First-principles data

r2SCAN+rVV10 gives VScO3 in P63/mmc a magnetic moment of 0.40 μB/atom.
v2-sregTM gives Cu2CoGaSe4 in I-42m a magnetic moment of 0.28 μB/atom.
HSEsol predicts that NiCo₅ in Cmmm (+1.6% uniaxial strain along [100]) has a magnetic moment of 1.72 μB/atom.
GGA-PBEsol gives AuCo₇ in Fm-3m (on the lattice of Co7Cu) a magnetic moment of 1.37 μB/atom.
DFT-LDA gives BiMnO₄ in I4₁/amd (spins up-down-up-down) a magnetic moment of 0.00 μB/atom.
MS-B86bl gives GaFeMnV in F-43m (remark: doubtful) a magnetic moment of 0.25 μB/atom. Experiment gives GaFeMnV (alloy, disordered L2_1-type Heusler, Fe/Mn mixed 50:50, Fm-3m) a saturation moment per atom of 0.23 μB (5 K, isothermal magnetization).
HSE12 predicts that diiron silicide in P-3m1 (+1.6% uniaxial strain along [0001], other dimensions held) has a magnetic moment of 1.59 μB/atom.
AM05 predicts that FeLuNO in P4/mmm (spins parallel) has a magnetic moment of 0.96 μB/atom.
MGGAC predicts that LaFe2Pb in P63/mmc has a magnetic moment of 1.08 μB/atom.
r2SCAN+SOC predicts that Al₂Rh₄FeHg in P4/mmm has a magnetic moment of 0.57 μB/atom.
GGA-PBEsol gives Mn2PtPdNi2 in P4/mmm a magnetic moment of 1.51 μB/atom.
optB86b-vdW+SOC gives Tl₄Fe₅Mn in P4/mmm a magnetic moment of 1.30 μB/atom.